First-principles data

## LaAuPt2 (Cmcm)
r2SCAN results
volume per atom: 21 A^3/atom

## ordered AlP0.8As0.2 (Cm)
MACE-MPA-0 (machine-learned potential) results
volume per atom: 21 A^3/atom

## CdBeHg2Te4 (I-42m)
B3LYP results
volume per atom: 33 A^3/atom

## Co4NiPtAl6 (C2/m)
HSE06 results
remark: doubtful
volume per atom: 12 A^3/atom

## Ba3SrMg2S4Br4 (Amm2)
PBEsol results
volume per atom: 28 A^3/atom

## IrAg2Zn6 (C2/m)
SevenNet-l3i5 (machine-learned potential) results
volume per atom: 15 A^3/atom

## CrGeO4 (I41md)
PBEsol results
volume per atom: 9 A^3/atom

## Co2PtNi2 (C2/m)
PBEsol results
volume per atom: 11 A^3/atom

## SrZnGa2 (Cmcm)
PET-OMAD-S (machine-learned potential) results
volume per atom: 20 A^3/atom

## MnNb2Ge (Ama2)
HSE06 results
remark: doubtful: a missing or small moment may come from starting with too little spin, or none
volume per atom: 15 A^3/atom

## Mg2Sc3Hf (P4/mmm)
PBEsol results
volume per atom: 23 A^3/atom

## CaBiO2I (Cmcm)
SevenNet-l3i5 (machine-learned potential) results
volume per atom: 22 A^3/atom

## chalcopyrite zinc tin arsenide
LDA results
volume per atom: 25 A^3/atom
measured: volume = 25.04 Å³/atom (diffraction)

## Ca2MgRh2 (P4/mbm)
PBEsol results
volume per atom: 21 A^3/atom

## Ca3Sn (P63/mmc)
r2SCAN+SOC results
volume per atom: 31 A^3/atom

## BaCa3Au2O4Cl2 (Pm)
SevenNet-0 (machine-learned potential) results
volume per atom: 21 A^3/atom

## KScSe2 (R-3m)
PET-MAD-S 1.6 (machine-learned potential) results
volume per atom: 26 A^3/atom

## TaWMo2Ge4Si4 (Imm2)
PBEsol results
volume per atom: 14 A^3/atom

## CaRuB (P4/nmm)
HISS results
volume per atom: 22 A^3/atom

## Y4P4TeSe3 (Cm)
r2SCAN results
volume per atom: 22 A^3/atom

## diiron carbide (Fe2C) (Pbcm)
SevenNet-0 (machine-learned potential) results
volume per atom: 9 A^3/atom

## Sr2FeTaO6 (P21/c)
PBEsol results
remark: not the ground state
volume per atom: 12 A^3/atom
measured: volume = 12.57 Å³/atom (diffraction)

## TaNb5Mo6 (Immm)
MACE-MPA-0 (machine-learned potential) results
volume per atom: 17 A^3/atom

## AuSnBi (F-43m)
PET-OMAD-S (machine-learned potential) results
volume per atom: 27 A^3/atom